Simulation summary

When PtTa₅ (space group No. 65) is calculated with HSE06, the formation energy per atom is -0.29 eV atom⁻¹.
In the lab, unstrained MgTe (F-43m) shows a band gap of 3.5 eV (quoted in the Experimental column of Table 1). When B1 MgTe (ε_biax = +0.5% in the (001) plane) is calculated with r2SCANh, the calculated smallest valence-to-conduction band gap at the same k-point is 3.272 eV.
When ScGeSb (space group No. 129) is calculated with r²SCAN, the ρph(300 K) in the ab plane is 24.95 μΩ-cm, the phonon contribution to the c-axis resistivity at 300 K is 94.70 μΩ-cm, the electron-phonon coupling constant λ is 0.827 and the electronic mean free path ℓ at 300 K is 3.909 nm.
When InAl₃Ca₂O₈ (space group No. 6) is calculated with r²SCAN, the calculated band gap is 4.17 eV.
We ran r²SCAN on AuPdSrSi₂ (space group No. 119) and found that its density of states N(E) averaged over approximately EF ± 0.2 eV is 0.416 states/eV per atom.
We ran HSE06 on SrBaSb₂O₄Cl₂ (space group No. 38) (remark: doubtful: it includes the strain energy of another functional's geometry) and found that its ΔE_mix vs. Cmcm SrSbO₂Cl and Cmcm BaSbO₂Cl is 4.033 meV atom⁻¹.
When AlZn₃Cu₄ (space group No. 139) is calculated with r²SCAN, the mean atomic volume is 12.5 Å3/atom.
We ran AK13 on HfZrO4 (space group P-4m2) (1 + 1 superlattice) and found that its average high-frequency dielectric constant is 4.856, its long-wavelength index of refraction (isotropic average) is 2.204 and its double refraction (ne − no) is -0.124.